Simulation summary

Fe3PdP2 (Pmc2_1) was studied in r2SCAN, where its net magnetization equals 0.00 Bohr magnetons per atom.
Within r2SCAN, Eu2PdH4 (Pnma) is found to have a net magnetization of 2.00 Bohr magnetons per atom.
Within r2SCAN+U+rVV10, Cs2MoBr2F4 (I4/mmm) is found to have a net magnetization of 0.00 Bohr magnetons per atom.
Y2AuGe2 (C2/m) was studied in r2SCAN, where its net magnetization equals 0.07 Bohr magnetons per atom.
Within r2SCAN+U, Ca4Ni3CoSi8O24 (P2) is found to have a net magnetization of 0.03 Bohr magnetons per atom.
Within r2SCAN, Ca3MgU2N6 (C2/m) is found to have a net magnetization of 0.00 Bohr magnetons per atom.
TaFe4Cu (F-43m) was studied in r2SCAN, where its net magnetization equals 1.26 Bohr magnetons per atom.
Within r2SCAN, BaAgW2O8 (P-1) is found to have a net magnetization of 0.00 Bohr magnetons per atom.
Within r2SCAN, LaFeGa4 (Pmma) is found to have a net magnetization of 0.00 Bohr magnetons per atom.
Cs2TcBr5F (I4mm) was studied in r2SCAN+rVV10, where its net magnetization equals 0.00 Bohr magnetons per atom.
FeNi (I4_1/amd) was studied in r2SCAN, where its net magnetization equals 1.84 Bohr magnetons per atom. In experiments on Fe0.5Ni0.5 (alloy, Fm-3m), the saturation moment per atom is 1.69 μB (experimental value quoted from Swartzendruber et al.).
Within r2SCAN, CaFe2Al9 (P6/mmm) is found to have a net magnetization of 0.00 Bohr magnetons per atom.
Within r2SCAN+rVV10, Ca5Si2As2 (Cmce) is found to have a net magnetization of 0.00 Bohr magnetons per atom.
Sc5Si2Te (I4/mcm) was studied in r2SCAN, where its net magnetization equals 0.39 Bohr magnetons per atom.
Within r2SCAN, ScTiFeSi2 (C2/m) is found to have a net magnetization of 0.00 Bohr magnetons per atom.
Within r2SCAN+U, Ba3ScNp2O9 (Cm) is found to have a net magnetization of 0.00 Bohr magnetons per atom.